First-principles data

When RuNi2Ge3 [P4/mmm] is calculated with DFT-PBEsol, the bulk modulus B_0 is 181 GPa.

When Li2Pb2Se3 (lithium lead selenide) [C2/m] is calculated with PET-OMAD-S (machine-learned potential), the bulk modulus B_0 is 22 GPa.

We ran DFT-r2SCAN on rhombohedral perovskite potassium niobate (+2.4% biaxial strain in the (11-20) plane) (remark: without LO-TO splitting) and found that its ω_max(Γ) is 620 cm-1. As measured, unstrained KNbO3 (R3m) has a highest zone-centre phonon of 600 cm⁻¹ (A1(TO) frequency).

We ran r2SCAN+D3(BJ) on Mg2GaPN4 [Pmn21] and found that its electron band mass is 0.32 mₑ.